First-principles data

[DFT (LDA)] 1T-HfS2 [P-3m1], freestanding sheet, 5 layers: computed smallest direct gap = 1.647 eV
[optB88-vdW] Si, (001) slab, 17.8 Å film, hydrogen-capped: computed smallest direct gap = 1.173 eV [experiment: bulk Si (Fd-3m): smallest direct gap = 3.4 eV (298 K, at Γ)]
[r2SCAN+D3(BJ)] Sn2GeSSe5 [Cm], sheet, 1 layer: computed smallest direct gap = 0.803 eV
[HSE06@PBE] NaAgClBr [R3m], (11-20) surface, 4.1 Å film: computed smallest direct gap = 3.986 eV
[PBE0@PBE] BiS2 [C2/m], (001) slab, 22.0 Å film: computed smallest direct gap = 2.533 eV
[DFT-HSE06] GaAs, (110) slab, 10.1 Å film: computed smallest direct gap = 1.856 eV [experiment: bulk GaAs (zincblende, F-43m): band gap = 1.42 eV (300 K, spectroscopic ellipsometry)]
[HSE06@PBE] Zn2GeO4 [I-42d]: computed smallest direct gap = 3.865 eV [experiment: Zn2GeO4 (R-3): band gap = 4.9 eV (300 K)]
[PBE0@PBE] InGaSTe [Pmn2_1], (100) slab, 4.1 Å film: computed smallest direct gap = 2.017 eV
[r2SCAN+rVV10] NaLiAl2Se4 [C222_1]: computed smallest direct gap = 3.176 eV
[DFT-HSE06] HfSSe [P3m1], sheet, 2 layers: computed smallest direct gap = 2.356 eV
[revPBE+D3(BJ)] GeSiO4 [P-42_1m]: computed smallest direct gap = 3.045 eV
[GLLB-SC] FeOCl-type TiNBr, freestanding sheet, 2 layers: computed smallest direct gap = 1.645 eV
[DFT-HSE06] PbTe [Fm-3m], (110) slab, 9.0 Å film: computed smallest direct gap = 1.377 eV [experiment: bulk PbTe (rocksalt, Fm-3m): smallest direct gap = 0.32 eV (300 K)]
[PBE+D3] MgZn5O6 [P31m]: computed smallest direct gap = 1.152 eV
[HSE03] SnGeSeTe [R3m], (11-20) slab, 4.2 Å film: computed smallest direct gap = 1.236 eV
[HSE06@PBE] SnGeS2Se2 [Pm], freestanding sheet, 1 layer: computed smallest direct gap = 1.131 eV
[PBE0@PBE] GaAl2As3 [P3m1], (11-20) slab, 10.1 Å film: computed smallest direct gap = 2.435 eV
[HSE06@PBE] wurtzite MgTe: computed smallest direct gap = 3.291 eV [experiment: band gap = 3.49 eV (β, wurtzite, direct)]
[HSE06@PBE] β-Ga2O3 [C2/m], (100) surface, 6.1 Å film: computed smallest direct gap = 3.692 eV [experiment: bulk Ga2O3 (β, C2/m): smallest direct gap = 4.9 eV (ARPES)]
[PBE+D3] Mg3P2 [P-3m1], (11-20) slab, 12.4 Å film: computed smallest direct gap = 0.969 eV [experiment: bulk Mg3P2 (Ia-3): band gap = 1.6 eV (approximate value)]
[DFT-HSE06] GaAlAs2 [P3m1], (11-20) slab, 10.0 Å film: computed smallest direct gap = 2.263 eV
[DFT-HSE06] Bi2PCl2I [Pmn21], sheet, 2 layers: computed smallest direct gap = 1.679 eV
[HSE06@PBE] Cd2SeTe [P3m1]: computed smallest direct gap = 0.935 eV
[HSEsol] YSc2InN4 [I4/mmm], (100) slab, 4.6 Å film: computed smallest direct gap = 2.139 eV
[HSE06@PBE] HfMoN2O2 [C2/m], (110) slab, 11.2 Å film (remark: doubtful: the cells may differ in a second way, such as a distortion that only some of them made, so their differences needn't come from the stated change): computed smallest direct gap = 2.849 eV
[DFT (LDA)] SnGeSe2 [Pmc2_1], freestanding sheet, 2 layers: computed smallest direct gap = 0.871 eV
[DFT (LDA)] W2SSe3 [Pmc2_1], freestanding sheet, 2 layers: computed smallest direct gap = 1.321 eV
[HSE06@PBE] Ga2SeS [P3m1], sheet, 3 layers: computed smallest direct gap = 2.205 eV
[DFT-PBEsol] YScN2 [P4/mmm], (110) surface, 7.1 Å film (remark: doubtful: the gap is so narrow that the bands may be crossed or inverted): computed smallest direct gap = 0.106 eV
[HSE06@PBE] SnGeO4 [I-4m2], (100) surface, 5.8 Å film: computed smallest direct gap = 3.245 eV
[r2SCAN+D3(BJ)] Sb2S3 [R-3m]: computed smallest direct gap = 0.354 eV [experiment: Sb2S3 (Pnma): smallest direct gap = 1.72 eV (single crystal, optical absorption)]
[DFT-HSE06] In2SbBi, slab model of the (11-20) surface, about 7 Å thick ({110} on the underlying cubic axes), with As for the outermost Bi: computed smallest direct gap = 0.890 eV